{"compound": "BiRbGeS4", "space_group": "P2_1/c", "method": "hybrid DFT (HSE06)", "unit-cell edge length a [Å]": 6.713, "b [Å]": 6.997, "c [Å]": 18.253, "β angle [deg]": 108.01}
{"compound": "Mn2BaSb2", "space_group": "I4/mmm", "method": "DFT-PBEsol", "unit-cell edge length a [Å]": 4.294, "c [Å]": 13.706, "measured": "a = 4.397, c = 14.33 Å (tetragonal ThCr2Si2-type, single crystal, 300 K, single-crystal XRD)"}